Computed values

In the lab, PtAs2 (Pa-3) shows a volume of 17.71 Å³/atom (diffraction).
Task: estimate the DFT-r2SCAN result for pyrite-type platinum diarsenide.
Answer: cell volume per atom 18.1 Å3/atom

Experiment gives Er2CdS4 (Fd-3m) a volume of 24.42 Å³/atom (diffraction).
Q: What does DFT-r2SCAN give for Er2CdS4 in Fd-3m?
A: The cell volume per atom is 24.7 Å3/atom.

In the lab, TaC (Fm-3m) shows a volume of 11.04 Å³/atom (diffraction).
Q: What does DFT-r2SCAN give for rock-salt TaC in Fm-3m?
A: The cell volume per atom is 11.1 Å3/atom.

Experiment gives CdF2 (Fm-3m) a volume of 13.03 Å³/atom (diffraction).
Q: What does vdW-DF2 give for fluorite CdF2 in Fm-3m?
A: The cell volume per atom is 14.2 Å3/atom.

As measured, CrSi2 (P6222) has a volume of 12.02 Å³/atom (diffraction).
Task: estimate the PET-OMATPES (a learned potential that was trained on r2SCAN), at its own relaxed structure and not DFT's result for C40 chromium disilicide.
Answer: cell volume per atom 11.6 Å3/atom

As measured, SrSe (Fm-3m) has a volume of 30.23 Å³/atom (diffraction).
Q: What does PBE0 give for rocksalt strontium monoselenide in Fm-3m?
A: The cell volume per atom is 30.8 Å3/atom.

As measured, BaZnF4 (Cmc21) has a volume of 14.79 Å³/atom (10 K, diffraction).
Q: What does LAK give for BaZnF4 (barium zinc fluoride) in Cmc21?
A: The cell volume per atom is 15.0 Å3/atom.

When Be2(BO3)(OH) (Pbca) is measured, the volume is 8.25 Å³/atom (diffraction).
Task: estimate the DFT-PBEsol result for Be2(BO3)(OH) in Pbca.
Answer: cell volume per atom 8.2 Å3/atom

In the lab, Cu2ZnSnS4 (I-4) shows a volume of 20.02 Å³/atom (293 K, diffraction).
Q: What does r2SCAN+D3 give for Cu2ZnSnS4 (copper zinc tin sulphide) in I-4?
A: The cell volume per atom is 19.5 Å3/atom.

As measured, AgI (P63mc) has a volume of 34.03 Å³/atom (diffraction).
Task: estimate the HSE06+D3 result for β-silver monoiodide in P63mc.
Answer: cell volume per atom 33.8 Å3/atom

As measured, ScAu (Pm-3m) has a volume of 19.14 Å³/atom (diffraction).
Q: What does DFT (LDA) give for ScAu in Pm-3m?
A: The cell volume per atom is 18.3 Å3/atom.

In experiments on UAl3 (Pm-3m), the volume is 19.23 Å³/atom (diffraction).
Task: estimate the MS2 result for L12 uranium trialuminide.
Answer: cell volume per atom 19.0 Å3/atom